First-principles data

wurtzite gallium(III) phosphide (space group P63mc, no. 186) / r²SCAN / calculated smallest direct gap 1.812 eV; vs expt.: GaP (P63mc): band gap = 2.19 eV (nanostructure, film, 10 K, photoluminescence excitation)
Au2Hf (space group I4/mmm, no. 139) / GGA-PBE / volume 19 Å³ per atom
TaNbO5 (space group I4mm) / GGA-PBEsol / formation energy -2.7 eV per atom
PbGeTi2O6 (space group P4/mmm, no. 123) / GGA-PBEsol / density 6.707 g/cm³ / mean distance to the nearest neighbour 2.087 Å / lattice constant a 3.881 Å / lattice constant c 7.752 Å / mean distance from the Ti site to its 6 nearest neighbours 1.940 Å
GaB2N2P (space group Amm2) / HSE / calculated band gap 1.6 eV
SnAg2Au (space group P-6m2, no. 187) / SevenNet-l3i5 (machine-learned potential) / lowest optical phonon at the zone centre (negative if imaginary) 52.98 cm⁻¹
MnNa2GeO5 (space group P4/nmm, no. 129) / PBE+U / magnetic moment 0.0 μB per atom
AlGaS3 (space group Cm, no. 8) / MACE-MPA-0 (machine-learned potential) / formation energy -0.8 eV per atom
lead zirconate titanate 50/50 (space group Pmm2, no. 25) / BLYP (remark: doubtful: it relaxed to a cell whose proportions differ from the given one's by over 8%) / volume 16 Å³ per atom
L12 Au3Ni / PET-OMat-S (machine-learned potential) / lowest optical phonon at the zone centre (negative if imaginary) 77.97 cm⁻¹
SnZrHfO6 (space group P3m1, no. 156) / SevenNet-0 (machine-learned potential) / volume 11 Å³ per atom
rutile-type vanadium difluoride, -0.5% biaxial strain in the (001) plane / GGA-PBEsol / volume 12 Å³ per atom; vs expt.: unstrained VF2 (P42/mnm): volume = 12.44 Å³/atom (diffraction)
hcp aluminium (space group P63/mmc, no. 194) / GGA-PBE / elastic Debye temperature 383.4 K; vs expt.: Al (Fm-3m): Debye temperature = 426 K (calorimetric)
Ti2BaSrO6 (space group Fm-3m, no. 225) / GGA-PBE / volume 13 Å³ per atom
AlGa6P2As5 (space group Cm, no. 8), -0.5% uniaxial strain along [100] / GFN1-xTB (tight binding) / volume 23 Å³ per atom
TiZrBa2O6 (space group Pmm2, no. 25), +1.5% uniaxial strain along [001] / HSE / calculated smallest direct gap 4.335 eV
ordered ZnSe0.5S0.5 (space group P-4m2, no. 115) / PBE+D3(BJ) / volume 21 Å³ per atom
Ta2MoWSi8 (space group C222) / PW91 / density of states within about 0.4 eV of the Fermi level 0.372 states/eV per atom
FeNi (space group R-3m, no. 166) / optB88-vdW / density of states within about 0.2 eV of the Fermi level 1.173 states/eV per atom / spin polarisation near the Fermi level -51.19 % / largest spin moment on one atom 2.560 μB; vs expt.: Fe0.5Ni0.5 (alloy, Fm-3m): ordered moment = 2.54 μB (single crystal, for Fe, 300 K, disordered, neutron scattering)
Ba2HfTiO6 (space group Pmm2) / GGA-PBEsol / lattice constant a 4.079 Å / lattice constant b 8.068 Å / lattice constant c 4.129 Å / density 7.296 g/cm³ / mean distance to the nearest neighbour 2.130 Å
PbSi3Ge4 (space group P3m1, no. 156) / SCAN / calculated band gap 0.0 eV
iridium monosilicide (space group Pm-3m, no. 221), at 1.5 GPa / r²SCAN / calculated band gap 0.0 eV
GeSnC (space group P3m1, no. 156) / MACE-MPA-0 (machine-learned potential) / formation energy 0.6 eV per atom
TaTiO4 (space group I-4m2, no. 119), at 12 GPa / GGA-PBE / density of states within about 0.2 eV of the Fermi level 0.600 states/eV per atom
W3Cr2N5 (space group P-6m2, no. 187) / GGA-PBE / density 12.56 g/cm³ / mean distance to the nearest neighbour 2.127 Å / lattice constant a 2.823 Å / lattice constant c 13.90 Å / mean distance from the Cr site to its 6 nearest neighbours 2.091 Å
AlInSe3 (space group Cm, no. 8) / PET-OMAD-S (machine-learned potential) (remark: doubtful: it includes the strain energy of another functional's geometry) / formation energy -0.6 eV per atom
CoPd (space group Pm-3m) / r²SCAN / magnetic moment 1.2 μB per atom; vs expt.: CoPd (alloy, Fm-3m): saturation moment per atom = 1.165 μB (magnetic induction)
WP (space group Fm-3m), at 10 GPa / GGA-PBE / density 12.18 g/cm³ / mean distance to the nearest neighbour 2.447 Å / shortest distance from W to another atom 2.447 Å; vs expt.: WP (MnP type, Pnma) at ambient pressure: density = 12.06 g/cm³ (direct density measurement)
zinc metasilicate (space group Cm, no. 8), +2% uniaxial strain along [001] / GGA-PBEsol / energy relative to the unstrained cell 1.056 meV/atom / uniaxial stress, positive in tension 1.735 GPa
Bi2Na3 (space group C2/c, no. 15), +2.4% uniaxial strain along [100] / GGA-PBE (remark: doubtful) / density of states within about 0.2 eV of the Fermi level 0.301 states/eV per atom
NiPtGe (space group Pmn21, no. 31) / optB88-vdW / volume 15 Å³ per atom
manganese monosulfide (space group R-3m, no. 166), -1.5% biaxial strain in the (0001) plane / GGA-PBE / lattice constant a 3.585 Å / lattice constant c 8.941 Å / density 4.354 g/cm³ / mean distance to the nearest neighbour 2.551 Å / shortest distance from Mn to its first shell of neighbours 2.551 Å / longest distance from Mn to its first shell of neighbours 2.551 Å; vs expt.: unstrained MnS (Fm-3m): density = 4 g/cm³